At the DFT-LDA level, CSi3 (space group P-4m2) shows a volume of 14.3 Å³/atom.
According to DFT-LDA, InAlNSb (space group R3m) has a volume of 20.8 Å³/atom.
At the GGA-PBE level, Ag2As2S3Te3 (space group Cm) shows a volume of 30.7 Å³/atom.
Experimentally, InAs (F-43m) has a volume of 27.79 Å³/atom (diffraction). According to GGA-PBE, InAs (space group I-4m2) has a volume of 23.5 Å³/atom.
According to r2SCAN+rVV10, ScBi2FeO6 (space group R3) (remark: not the ground state) has a volume of 12.9 Å³/atom.
At the MACE-MPA-0 (machine-learned potential) level, Tl2Ga2STe3 (space group Cmcm) shows a volume of 31.3 Å³/atom.
At the GGA-PBE level, GeCSi6 (space group Cm) shows a volume of 18.2 Å³/atom.
At the MACE-MPA-0 (machine-learned potential) level, Mo2RuIrO8 (space group P2/m) (remark: doubtful: it relaxed to a cell whose proportions differ from the given one's by over 8%) shows a volume of 11.6 Å³/atom.